HSE06 predicts that LiMgGaAs2 (Fdd2) has a calculated E_gap of 1.8 eV.
r2SCAN gives KPb2 (Imma) a volumetric mass density of 6.96 g/cc, a cohesive energy per atom of 2.41 eV atom⁻¹ and a total DOS at the Fermi energy of 0.491 per eV per atom.
r2SCAN predicts that Ni(CN)2 (Fmm2) has a volume per atom of 16 Å³/atom.
HSE06 gives Mg2ScNbO6 (R3) a calculated E_gap of 5.4 eV.
r2SCAN+rVV10 predicts that PbICl (P-62m) has a lowest optic-mode frequency ω_opt,min of -12 1/cm and a maximum zone-center phonon frequency with LO-TO splitting of 194 1/cm.
r2SCAN gives TiGeSb (P4/nmm) a current spin polarization P (majority minus minority) of 0.0 %, a minimum directional plasma frequency of 2.34 eV, a largest principal plasma frequency of 4.66 eV, a resistivity scaling figure of merit ρ0 × λ of 17.2 10⁻¹⁶ Ω m², a resistivity–mean free path product along the most favorable axis of 13.0 10⁻¹⁶ Ω m² and a highest ρλ among the transport axes of 48.2 10⁻¹⁶ Ω m².
r2SCAN predicts that Pb3O4 (Pbam) has a net magnetization of 0.0 Bohr magnetons per atom.
PBEsol, Reuss's bound at 300 K predicts that ordered Sr0.5Ca0.5Tl8 (P4/mmm) has a PBEsol-calculated K_Reuss at room temperature of 31.4 GPa.
HSE06 predicts that In2TeSe4 (I4/m) has a calculated minimum direct energy gap of 2.21 eV.
r2SCAN, averaged at 300 K predicts that NaTlCr2O8 (I-4) has a mean hole effective mass mh* of 3.15 m_e.
PET-MAD, anharmonic (SCPH), on a structure that the potential relaxed and DFT didn't predicts that rhombohedral perovskite LaGaO3 (temperature: 300) has a static ω_min in the supercell (SCPH, ML potential, T = 300 K) of 36 1/cm, a static frequency of the softest cell-doubling mode at room temperature (SCPH, machine-learned potential) of 56 1/cm, a lattice anharmonicity σ from SCPH calculations at room temperature with a machine-learned force field of 0.23, a F_vib(300 K, SCPH, MLIP) of 23.5 meV atom⁻¹ and an onset temperature of phonon stability (SCPH, ML potential) of 80 K.
Boltzmann equation in r2SCAN gives LuNbN2 (P63/mmc) a r2SCAN direction-averaged lattice thermal conductivity κL at room temperature of 67.0 W/m-K.
vdW-DF-cx gives NbTcO6 (P1) a volumetric mass density of 4.51 g/cc and a formation energy with respect to competing phases of 78 meV atom⁻¹.
r2SCAN+rVV10 gives Ac4Bi3Po (Pm-3m) a volumetric mass density of 9.01 g/cc, a cohesive energy per atom of 4.54 eV atom⁻¹ and a total DOS at the Fermi energy of 0.273 per eV per atom.
r2SCAN predicts that Sc2RuHg (P4/mmm) has a volume per atom of 19 Å³/atom.
G₀W₀@r2SCAN predicts that AlAsO3 (Pnma) has a calculated Eg,dir − Eg (G0W0, no excitonic effects) of 0.09 eV.
r2SCAN predicts that ordered Mg0.5Cd0.5O (R-3m) has a maximum eigenvalue of the hole effective-mass tensor of 2.103 m_e and a splitting between the top two valence bands at the VBM of 1.23 eV.
r2SCAN's bands fitted to HSE06's (with spin-orbit coupling) predicts that In3AsTe3 (R3m) (temperature: 300, bands: hse06, doping: 19) has a HSE06+SOC band gap of the bands used (negative for band overlap) of 1.31 eV.
r2SCAN predicts that CaBe2N2 (I4/mcm) has a ΔHf of -1.3 eV atom⁻¹.
r2SCAN predicts that VSbO4 (C2/c) has an electron effective mass m* of 1.54 m_e.
r2SCAN, from the optical spectrum predicts that Ba2Mg2Hg (I4/mmm) has a conduction-electron plasma energy of 4.33 eV.
r2SCAN+rVV10 gives CuTe2I (P21/c) a maximum eigenvalue of the hole effective-mass tensor of 2.13 m_e, a splitting between the top two valence bands at the VBM of 0.25 eV, a minimum energy separation to the next conduction band for states near the CBM of 0.00 eV, a minimum energy spacing between the highest and second-highest valence bands near the band edge of 0.00 eV, a lightest in-plane hole effective mass of 1.09 m_e and an in-plane hole effective mass anisotropy (max/min) of 1.8.
r2SCAN+rVV10 gives BaZnGe (P63/mmc) a volumetric mass density of 5.61 g/cc, a formation energy with respect to competing phases of -44 meV atom⁻¹, a cohesive energy per atom of 3.26 eV atom⁻¹ and a total DOS at the Fermi energy of 0.17 per eV per atom.
r2SCAN+rVV10 gives Ga2O3 (Cmc21) a volume per atom of 14 Å³/atom. Measurements on Ga2O3 (C2/m) find a volume of 10.44 Å³/atom (273 K, diffraction).